Computed values

ZrSi2-type HfGe2, +3% uniaxial strain along [100], other dimensions held / r2SCAN / average distance from each atom to its closest neighbor 2.695 Å / minimum first-shell distance around Hf 2.789 Å / maximum first-shell bond length around hafnium 3.165 Å
Ag2CdSiS3Te (Pc) / HSE06 / density ρ 4.788 g/cm³ / average distance from each atom to its closest neighbor 2.327 Å / lattice constant a 6.676 Å / unit cell dimension b 8.916 Å / cell parameter along the c axis 8.373 Å / β (conventional cell) 126.2 °
Ti2CrN3 (I4/mmm, no. 139), -2.25% biaxial strain in the (001) plane / OFR2 / net magnetic moment μ 0.31 Bohr magnetons per atom
CoNi2Cd (P4/mmm) / r2SCAN / polycrystalline P-wave velocity 4.979 km/s / transverse acoustic velocity vT in polycrystalline form 2.451 km/s / ΘD (elastic) 350.6 K
Li2PbGeS3Se (Cc, no. 9) / rSCAN (remark: doubtful: it includes the strain energy of another functional's geometry) / E − E(Cm order, 50% unlike pairs) 0.553 meV atom⁻¹
KAuSe (P4/nmm, no. 129) / HLE17 (remark: doubtful) / reciprocal of the direction-averaged inverse hole effective mass 0.559 m₀
C7H5As (Pc, no. 7) / r2SCAN+D3(BJ) / average volume per atom 12.3 A^3/atom
SnPbSe2 (P4/mmm, no. 123) / r2SCAN / average volume per atom 28.4 A^3/atom
Sc4PAsBi2 (P2/m, no. 10), -3% biaxial strain in the (010) plane / HSE06 / calculated VBM–CBM gap 0.00 eV
PuIn2 (P6/mmm, no. 191) / r2SCAN+SOC (remark: not the ground state) / net magnetic moment μ 1.86 Bohr magnetons per atom
AlBNAs (P3m1, no. 156) / r2SCAN / density of states within about 0.4 eV of the Fermi energy 0.126 states/eV per atom
ZnSb2O6 (C2/m, no. 12) / PBEsol / average volume per atom 12.3 A^3/atom; vs experiment: ZnSb2O6 (P42/mnm): volume = 11.19 Å³/atom (diffraction)
La2Cu3ZnSn4 (P-4m2, no. 115), +1.5% biaxial strain in the (001) plane / PBEsol / calculated VBM–CBM gap 0.00 eV
low-pressure Mg3BN3 / r2SCAN / bulk modulus B0 111 GPa
In3S4 (Cmmm) / PET-MAD-S 1.6 (machine-learned potential) / average volume per atom 22.7 A^3/atom; vs experiment: In3S4 (Fd-3m): volume = 22.02 Å³/atom (diffraction)
CaNi3CuB (P6/mmm, no. 191) / r2SCAN / average volume per atom 12.5 A^3/atom
Ti2SnPtS8 (P3m1, no. 156), -2.4% biaxial strain in the (0001) plane, other dimensions held / rev-vdW-DF2 / strain energy per atom 13.98 meV atom⁻¹ / average in-plane stress (σxx + σyy)/2 (tensile > 0) -4.789 GPa
Co3Pt2Cu (C2/m, no. 12), -2.25% biaxial strain in the (001) plane, other dimensions held / PBEsol / calculated VBM–CBM gap 0.00 eV
Mg3Cd3Se2Te4 (P3m1, no. 156) / PBEsol / electron effective mass m* 0.12 m₀
Mn2RuZnC (P4/mmm, no. 123), on the lattice of Mn2CoZnC / vdW-DF2 / net magnetic moment μ 1.05 Bohr magnetons per atom
MnAg9Au2 (P4/mmm) / PET-OMat-S (machine-learned potential) / arithmetic mean of the Voigt and Reuss shear moduli 25.70 GPa / Young's modulus (Voigt–Reuss–Hill average) 70.62 GPa / elastic constant C11 111.3 GPa / elastic constant C12 83.62 GPa / elastic constant C13 84.31 GPa / elastic constant C33 112.2 GPa
tetragonal zircon BiVO4 (I41/amd, no. 141), +2.4% biaxial strain in the (001) plane / PBEsol / electron effective mass m* 1.32 m₀
Sc2In3YN6 (P3m1, no. 156) / SevenNet-l3i5 (machine-learned potential) / bulk modulus B0 175 GPa
Ba2MnSe4 (Fmmm, no. 69), -2% uniaxial strain along [100] / PBEsol (remark: not the ground state) / net magnetic moment μ 0.00 Bohr magnetons per atom